| crystal | symmetry | case | method | remark | average volume per atom [A^3/atom] | measured |
|---|---|---|---|---|---|---|
| ordered NiGe₀.₂₅Si₀.₇₅ | R3, rhombohedral | - | GGA-PBEsol | - | 11.5 | - |
| rock-salt cesium chloride | - | - | MACE-MPA-0 (machine-learned potential) | - | 43.7 | volume 43.24 Å³/atom (diffraction) |
| ordered Ta₀.₂₅Nb₀.₇₅Co₂ | R3m, rhombohedral | - | PET-OMat-S (machine-learned potential) | - | 12.6 | - |
| AlSc₂N₃ | P-3m1, trigonal | - | GGA-PBEsol | - | 10.2 | - |
| ruthenium monosilicide | P6₃/mmc, hexagonal | - | GGA-PBE | - | 14.3 | - |
| cubic LAO | - | - | PET-OMat-S (machine-learned potential) | - | 11.1 | volume 11.11 Å³/atom (diffraction) |
| LiPt₆Cd | P4/mmm, tetragonal | - | GGA-PBEsol | - | 14.8 | - |
| ordered LiTa₀.₅Nb₀.₅O₃ | R3, rhombohedral | at 7.5 GPa | GGA-PBE | - | 10.6 | - |
| bismuth monoiodide | Pm-3m, cubic | - | DFT-LDA | - | 30.4 | BiI (C2/m): volume 39.31 Å³/atom (diffraction) |
| Ti₈CN₃ | C222, orthorhombic | under biaxial strain of +2.4% in the (001) plane | r²SCAN | - | 13.2 | - |
| NaGaSeTe | P6₃mc, hexagonal | - | PBE+D3(BJ) | - | 27.3 | - |
| c-boron arsenide | - | - | r2SCAN+rVV10 | - | 13.6 | volume 13.63 Å³/atom (diffraction) |
| LiGaCl4 | C2/m | -1.5% uniaxial strain along [010] | PET-OMat-S+D3(BJ) (machine-learned potential) | - | 20.9 | - |
| TiNbAl6 | C2/m | -3.6% biaxial strain in the (100) plane | GGA-PBEsol | - | 14.7 | - |
| B3 magnesium telluride | - | - | CHGNet 0.3.0+D3(BJ) (machine-learned potential) | - | 32.9 | MgTe (P63mc): volume 32.42 Å³/atom (diffraction) |
| LiCa₃MgB₃N₆ | R-3m, rhombohedral | - | SevenNet-l3i5+D3(BJ) (machine-learned potential) | - | 11.6 | - |
| TaWMo | P3m1, trigonal | - | PW91 | - | 16.6 | - |
| Na₆AsPSe₈ | P-4, tetragonal | under biaxial strain of +1.5% in the (001) plane | GGA-PBEsol | - | 24.4 | - |
| cubic perovskite CaHfO3 | Pm-3m | at 2 GPa | SevenNet-l3i5 (machine-learned potential) | - | 13.7 | - |
| LiMg₆InO₈ | P4/mmm, tetragonal | - | PET-OMat-S+D3(BJ) (machine-learned potential) | - | 9.8 | - |
| ordered Mg₀.₇₅Cd₀.₂₅Te | P-43m, cubic | - | revPBE+D3(BJ) | - | 32.9 | - |
| ZrGe₂SiO₈ | C2, monoclinic | - | GGA-PBE | - | 17.6 | - |
| carbon dioxide | P6₂22, hexagonal | - | PBEsol+D3 | - | 8.1 | CO2 (Pa-3): volume 14.82 Å³/atom (150 K, diffraction) |
| ordered Sn₀.₇₅Ge₀.₂₅O₂ | C2/m, monoclinic | - | GGA-PBE | - | 11.9 | - |
| Ca3NAs | Pnma | +0.5% biaxial strain in the (010) plane | GGA-PBEsol | - | 21.0 | unstrained Ca3NAs (Pnma): volume 21.59 Å³/atom (diffraction) |
| MnFePdNi₅ | Immm, orthorhombic | - | GGA-PBEsol | - | 11.4 | - |
| rock-salt tantalum carbide | - | - | DFT-LDA | - | 10.7 | volume 11.04 Å³/atom (diffraction) |
| InAl₂Sb₂As | Imm2, orthorhombic | - | r²SCAN | - | 29.0 | - |
| Li₂AgSb | Cmcm, orthorhombic | under biaxial strain of +0.8% in the (001) plane | r²SCAN | - | 21.0 | unstrained Li2AgSb (F-43m): volume 17.83 Å³/atom (diffraction) |
| SnSi₂CGe₂ | Cm, monoclinic | under biaxial strain of +1.2% in the (001) plane | r²SCAN | - | 19.2 | - |
| ordered Y₃Sc₀.₅Ga₀.₅N₄ | C2/m, monoclinic | -0.5% strain applied along the [001] axis | PET-OMat-S+D3(BJ) (machine-learned potential) | - | 13.4 | - |
| FeAu₂Ni | P4/mmm, tetragonal | - | GGA-PBEsol | not the ground state | 14.1 | - |